Calculated properties

compound; space group; system; measured; method; remark; average volume per atom [A^3/atom]
Ce2N2Cl5; Cmmm, no. 65; under 4 GPa; -; optB88-vdW; doubtful: the run may have ended in a false, metastable or unconverged electronic or spin state; 24.4
MnBr3; R-3, no. 148; antiferromagnetic order between adjacent (10-10) planes; -; rev-vdW-DF2; -; 27.1
ZrN; P-62m, no. 189; -; ZrN (Fm-3m): volume 11.99 Å³/atom (diffraction); r²SCAN; -; 13.2
MgAg4Sn; F-43m; -; -; r²SCAN; -; 19.6
Bi2Te3-type In2Te3; R-3m, no. 166; -; In2Te3 (F-43m): volume 35.18 Å³/atom (diffraction); rev-vdW-DF2; -; 30.8
Al3RuNb2; P63/mmc, no. 194; -; -; PET-OMat-S (machine-learned potential); -; 15.7
CoFeC; P2/m, no. 10; parallel spin alignment; -; LDA; -; 8.6
Zn10PdNi; Imm2, no. 44; -; -; HSE06; -; 14.0